Rb2GeTeO6 (R3, no. 146) by G0W0@r2SCAN → calculated band gap by G0W0 5.64 eV
GaNb(PO4)2(SO4) (Cc), Hf on Ga's site by the study of a defect in HSE06 (with r2SCAN's lattice and size correction) → defect's donor level by HSE06, below the conduction-band bottom 0.94 eV, defect's deepest level by HSE06, from the nearer band edge 0.94 eV
Zr3Ta2C5 (R-3m, no. 166) by r2SCAN+rVV10 → shear modulus 206 GPa, Young's modulus 496 GPa
Pt3TlAs(101) surface (P4/nmm, no. 129) by r2SCAN → adsorption energy of OH by r2SCAN 0.02 eV, adsorption energy of OOH by r2SCAN 3.57 eV, adsorption energy of OH less that of OOH by r2SCAN -3.552 eV
Nb3Mo5 (P4/mmm, no. 123) by r2SCAN (remark: 54% if the elements aren't told apart) → share of the equilibrium shape on its main form of face 37.4 %
MgHgTe2 (R3m, no. 160), interstitial carbon atom by r2SCAN+rVV10, against HSE06's band edges → defect's donor level, below the conduction-band bottom 0.61 eV, defect's deepest level, from the nearer band edge 0.42 eV
beta-CdP2 by r2SCAN+rVV10 → volume 23 Å³ per atom [measured: volume = 23.04 Å³/atom (diffraction)]
SrZnBi2(118) surface (I4/mmm, no. 139) by PBEsol → surface energy 0.6 J/m²